Calculated properties

With r2SCAN and r2SCAN+rVV10, we obtain for AgErTe2 in No. 113 an ion-clamped dielectric constant of 9.89, an ionic permittivity of 7.68, a refractive index of 3.14, a birefringence Δn of 0.134, a reflectance in the transparent region below the gap of 0.268 and an optical polarizability of 20.4 Å³ per formula unit. With r2SCAN and r2SCAN+rVV10, we obtain for C8H6CdCl2N4 in Cmcm (remark: has imaginary modes) an ion-clamped dielectric constant of 3.17, an ionic permittivity of 1.53, a refractive index of 1.78, a birefringence Δn of 0.374, a reflectance in the transparent region below the gap of 0.079 and an optical polarizability of 25.1 Å³ per formula unit. Calculations on copper indium selenide (CuInSe2) in No. 121 with r2SCAN and r2SCAN+rVV10 yield an ion-clamped dielectric constant of 6.94, an ionic permittivity of 3.90, a refractive index of 2.64, a birefringence Δn of 0.021, a reflectance in the transparent region below the gap of 0.202 and an optical polarizability of 16.3 Å³ per formula unit. In the lab, CuInSe2 (I-42d) shows an electronic permittivity of 8.1. In the lab, CuInSe2 (chalcopyrite, I-42d) shows a refractive index of 2.9. Calculations on AgInMo2O8 in P-3m1 with HSE06 yield an ion-clamped dielectric constant of 3.32, a refractive index of 1.82, a birefringence Δn of 0.111, a reflectance in the transparent region below the gap of 0.085 and an optical polarizability of 19.9 Å³ per formula unit. Calculations on NiFeO(PO4) in Pnma with HSE06 yield an ion-clamped dielectric constant of 3.84, a refractive index of 1.96, a birefringence Δn of 0.178, a reflectance in the transparent region below the gap of 0.105 and an optical polarizability of 10.0 Å³ per formula unit. With HSE06, we obtain for F6PtZn in No. 148 an ion-clamped dielectric constant of 2.75, a refractive index of 1.66, a birefringence Δn of 0.030, a reflectance in the transparent region below the gap of 0.061 and an optical polarizability of 8.66 Å³ per formula unit. Calculations on K3Si(NO3)F6 in P63/mmc with r2SCAN yield an ion-clamped dielectric constant of 2.04, an ionic permittivity of 3.76, a refractive index of 1.43, a birefringence Δn of 0.078, a reflectance in the transparent region below the gap of 0.031 and an optical polarizability of 11.9 Å³ per formula unit. Calculations on La3BiSn4O14 in R-3m with r2SCAN (remark: has imaginary modes) yield an ion-clamped dielectric constant of 4.49, a refractive index of 2.12, a birefringence Δn of 0.024, a reflectance in the transparent region below the gap of 0.129, an optical polarizability of 39.3 Å³ per formula unit and a highest LO frequency of the IR-active modes of 652 cm^-1. With r2SCAN and r2SCAN+rVV10, we obtain for scandium sesquitelluride (Sc2Te3) in No. 11 an ion-clamped dielectric constant of 11.0, an ionic permittivity of 8.11, a refractive index of 3.32, a birefringence Δn of 0.372, a reflectance in the transparent region below the gap of 0.288 and an optical polarizability of 27.5 Å³ per formula unit. With HSE06, we obtain for CsSb(PO4)2 in P-3 an ion-clamped dielectric constant of 2.55, a refractive index of 1.60, a birefringence Δn of 0.003, a reflectance in the transparent region below the gap of 0.053 and an optical polarizability of 15.4 Å³ per formula unit. With HSE06, we obtain for copper tetraiodomercurate (Cu2HgI4) in No. 111 an ion-clamped dielectric constant of 5.48, a refractive index of 2.34, a birefringence Δn of 0.055, a reflectance in the transparent region below the gap of 0.161 and an optical polarizability of 32.5 Å³ per formula unit. Measurements on Cu2HgI4 (I-42m) find a refractive index of 2.168 (film, at 1064 nm). Calculations on AlInSe4Zn in No. 82 with HSE06 yield an ion-clamped dielectric constant of 6.14, a refractive index of 2.48, a birefringence Δn of 0.007, a reflectance in the transparent region below the gap of 0.181 and an optical polarizability of 26.5 Å³ per formula unit.